DFT results

With rev-vdW-DF2, we obtain for CO₂ (space group Pnma, no. 62) (under 1.5 GPa pressure) an average volume per atom of 12.7 Å³/atom. In experiments on CO2 (Pa-3) at ambient pressure, the volume is 14.82 Å³/atom (150 K, diffraction). Calculations on CaCoNiSiGe (space group P4mm) with PBEsol yield a formation energy per atom of -0.62 eV atom⁻¹. With vdW-DF2, we obtain for SrGeS₃ (space group Pm3̄m, no. 221) a lowest optical-branch frequency at the BZ center (negative for an imaginary mode) of -122.7 cm⁻¹. Calculations on Hf2AuAl (space group I4/mmm) with rSCAN yield a formation energy per atom of -0.43 eV atom⁻¹. Calculations on YGaPbSi (space group P4/mmm, no. 123) with PBEsol yield a C33 of 95.53 GPa, a C44 of 22.63 GPa, a Poisson's ratio (Hill) of 0.312, a longitudinal wave velocity of the polycrystalline aggregate of 3.701 km/s, a polycrystalline shear wave velocity of 1.934 km/s and a Θ_D (elastic) of 231.7 K. Calculations on CrSe (space group I4̄m2, no. 119) with HSE06 (remark: doubtful) yield a calculated E_g of 0.28 eV. With optB88-vdW, we obtain for RbYIn2Br6 (space group R3) (-0.8% biaxial strain in the (10-10) plane) a calculated E_g of 3.28 eV. Calculations on alpha-Ta (applied [001]–[110] shear of +2.25%) with r2SCAN+rVV10 yield a N(E) within ~0.2 eV of E_F of 1.283 states/eV per atom, an average electron speed at the Fermi level of 6.109 10⁵ m/s, a strain energy per atom of 2.036 meV/atom and a shear stress of 1.606 GPa.